Computed values

Q: What does HSE06 with spin-orbit coupling where it matters, at 300 K give for Mg2InTaO6 (R3)?
A: The electron density-of-states effective mass (HSE06) is 2.41 m₀.

Q: What does r2SCAN give for Zn2Ge2As3P (C2)?
A: The calculated VBM–CBM gap is 0.91 eV.

Task: estimate the r2SCAN result for Ca2Au3Ga5 (Ibam).
Answer: crystallographic density Dx 8.47 g/cm³, signed distance to the hull of all other phases (positive above) -3 meV per atom, cohesive energy 3.45 eV per atom and total DOS at the Fermi energy 0.38 per eV per atom

Q: What does r2SCAN give for V_O^0 in CsCu3O2 (P-3m1) (O-rich limit)?
A: The ΔEf is 3.39 eV.

Q: What does the study of doping limits (r2SCAN+rVV10, against HSE06's band edges) give for CdZn3Se4 (P-43m)?
A: The EC − EF at the n-type doping limit is -0.22 eV and the p-type pinning energy relative to the VBM is -0.37 eV.

Task: estimate the r2SCAN result for the (011) surface of W2MoMn3B4 (Amm2).
Answer: specific surface energy 2.89 J m-2

Q: What does r2SCAN+rVV10 give for ZnBe3Te4 (I-42m)?
A: The calculated lowest direct bandgap is 2.34 eV.

Task: estimate the r2SCAN result for a (010)-oriented surface of ScRhSi2 (Pnma).
Answer: specific surface energy 1.77 J m-2

Task: estimate the HSE06 result for orthorhombic BaCu2Se2.
Answer: calculated VBM–CBM gap 1.73 eV
When it is measured, the optical gap is 1.8 eV (roughly, at room temperature, by optical transmission and diffuse reflectance, on a polycrystal).

Task: estimate the r2SCAN result for forsterite (Mg2SiO4).
Answer: ε_STH − ε_VBM 2.14 eV, self-trapped hole (STH) binding energy 0.74 eV and depth of the small hole polaron state localised on oxygen 2.14 eV

Q: What does r2SCAN give for a (211)-oriented surface of TaRu3 (Pm-3m)?
A: The specific surface energy is 2.91 J m-2.

Task: estimate the r2SCAN+rVV10 result for Mg2SeS (R3m).
Answer: average volume per atom 24.2 A^3/atom

Q: What does r2SCAN+U give for Ba8Cr7AsF40 (P1)?
A: The calculated band gap with SOC is 3.61 eV.

Q: What does r2SCAN give for the (11-1) surface of Cu2HgSnTe2S2 (C2)?
A: The specific surface energy is 0.35 J m-2.

Q: What does r2SCAN give for Cr7ReN16 (P-6m2)?
A: The average volume per atom is 8.1 A^3/atom.

Q: What does r2SCAN give for a (311)-oriented surface of VFe2Be (Fm-3m)?
A: The specific surface energy is 2.55 J m-2.